DFT results

With HSE, we obtain for Ni6Ag2SnPb11 (Pm) a calculated band gap of 0.0 eV.

With r²SCAN, we obtain for BaCdZn₂ (No. 160) a D(E) averaged from about 0.2 eV below to about 0.2 eV above EF of 0.703 states/eV per atom and an average Fermi velocity of 4.378 10⁵ m/s.

Calculations on C₆H₁₂N₃OP (No. 160) with r²SCAN+rVV10 yield a calculated band gap of 4.4 eV.

With vdW-DF3-opt2, we obtain for Pt₃Ag₂Cu₂ (No. 107) a calculated band gap of 0.0 eV.

With MACE-MPA-0 (machine-learned potential), we obtain for W2Co3NiSi6 (R3m) a bulk modulus B0 of 183 GPa.

Calculations on TaMoCo (No. 107) with PBEsol+SOC yield a calculated band gap of 0.0 eV.

With DFT-LDA, we obtain for Pu₄SeS₃ (No. 221) (+0.8% equibiaxial strain in (001)) a D(E) averaged from about 0.2 eV below to about 0.2 eV above EF of 3.274 states/eV per atom, a spin polarisation of the electronic states near the Fermi level of 89.10 %, a highest spin magnetic moment among all atomic sites of 4.780 Bohr magnetons, a strain energy of 2.399 meV per atom and an avg. in-plane stress (+ = tension) of 2.089 GPa.

With r²SCAN, we obtain for ZrIr₂Au (No. 123) (-2% [001] uniaxial strain) an average transverse strain of 0.717 %.

Calculations on CrMn₂Al₅ (No. 139) with SevenNet-l3i5 (machine-learned potential) yield an arithmetic mean of the Voigt and Reuss shear moduli of 45.11 GPa, a modulus of elasticity (Hill average) of 119.5 GPa, an elastic constant C11 of 171.7 GPa, an elastic constant C12 of 97.95 GPa, an elastic constant C13 of 92.51 GPa and an elastic constant C33 of 129.6 GPa.

With HLE16, we obtain for Ba₂AgCuTe₂F₂ (No. 115) an electron band mass of 0.46 m_e.

With GGA-PBEsol, we obtain for MnPt₂Ni₃ (No. 47) (12 GPa) a cell volume per atom of 12 Å3/atom.

With rev-vdW-DF2, we obtain for Ga₆Al₂Se₅S₃ (No. 156) (+3% equibiaxial strain in (0001)) an electron band mass of 0.12 m_e.

With r²SCAN, we obtain for ScNiBi₂ (No. 129) a lattice parameter a of 4.458 Å, a c of 8.984 Å, a density ρ of 9.701 g/cm³, an average nearest-neighbor distance of 2.847 Å, a d_min(Ni–first shell) of 2.629 Å and a distance from nickel to the furthest atom in its first coordination sphere of 3.153 Å.

Calculations on HfNbSiGe (No. 11) with r²SCAN yield a cell volume per atom of 17 Å3/atom.

With GGA-PBEsol, we obtain for Ba₂PdS (No. 227) an energy relative to the R-3m ordering of 0.721 meV per atom and a reciprocal of the direction-averaged inverse hole effective mass of 0.613 m_e.

Calculations on magnesium germanium nitride (MgGeN₂) (No. 8) with evGW0@r²SCAN yield a calculated band gap of 3.3 eV. Experimentally, MgGeN2 (Pna21) has a band gap of 4.28 eV (film, optical transmittance).

With r²SCAN, we obtain for ScPtCuSn (No. 216) a formation energy per atom of -0.7 eV atom⁻¹.

Calculations on Hf₃Co₆B₃Si₂Ge (No. 42) (-1.5% equibiaxial strain in (001)) with LDA+SOC yield a cell volume per atom of 11 Å3/atom.

With r²SCAN, we obtain for Cr₂Cu₄Al₅In₃ (No. 5) a D(E) averaged from about 0.4 eV below to about 0.4 eV above EF of 0.332 states/eV per atom, a spin polarisation of the electronic states near the Fermi level of -23.42 % and a highest spin magnetic moment among all atomic sites of 2.980 Bohr magnetons.

Calculations on Au2GeSe3 (Cmc21) (-0.75% biaxial strain in the (100) plane) with rev-vdW-DF2 yield a calculated lowest direct band-gap energy E_dir of 0.882 eV.

Calculations on ZnGeIn2O5 (P3m1) with rev-vdW-DF2 yield a calculated lowest direct band-gap energy E_dir of 0.913 eV.

Calculations on Cd₅ZnSSe₅ (No. 156) with SevenNet-0 (machine-learned potential) yield an elastic constant C44 of 11.71 GPa, a Hill-averaged Poisson ratio of 0.371, a longitudinal acoustic velocity (polycrystalline average) of 3.497 km s⁻¹, a transverse sound velocity vt of the polycrystalline aggregate of 1.585 km s⁻¹ and a Debye temperature ΘD from the average sound velocity of 174.6 K.

Calculations on CrMoRu₆ (No. 187) (+3% [11-20] uniaxial strain) with HSE yield a strain energy of 13.11 meV per atom and an applied uniaxial stress (σ > 0 for tension) of 10.86 GPa.

With HSEsol, we obtain for NbWTi₄Si₂C₈ (No. 6) a D(E) averaged from about 0.4 eV below to about 0.4 eV above EF of 0.197 states/eV per atom.

With HSE, we obtain for In₂Al₂PSb₃ (No. 99) a calculated band gap of 0.0 eV.

With HSE, we obtain for Sc5Ag4Al (P4/mmm) a calculated band gap of 0.0 eV.

Calculations on NbMoAuAl₅ (No. 25) with r²SCAN+SOC yield a D(E) averaged from about 0.2 eV below to about 0.2 eV above EF of 0.317 states/eV per atom.

With PET-MAD-S 1.6 (machine-learned potential), we obtain for Li₂SnP₂ (No. 164) a formation energy per atom of -0.3 eV atom⁻¹.

Calculations on InGa₆As₇ (No. 160) (in the InGa₆P₇ lattice) with GGA-PBEsol yield an electron band mass of 0.08 m_e.

With SevenNet-l3i5 (machine-learned potential), we obtain for Sc2CoAlO6 (R3) a cell volume per atom of 11 Å3/atom.

Calculations on kyanite (Al₂SiO₅) with DD-r²SCANH yield a calculated lowest direct band-gap energy E_dir of 9.845 eV. As measured, it has a band gap of 9.4 eV (kyanite, 300 K, normal-incidence specular reflectance).

With GGA-PBEsol, we obtain for K₄TlInCl₆ (No. 12) (+0.5% equibiaxial strain in (010)) a strain energy of 0.155 meV per atom and an avg. in-plane stress (+ = tension) of 0.160 GPa.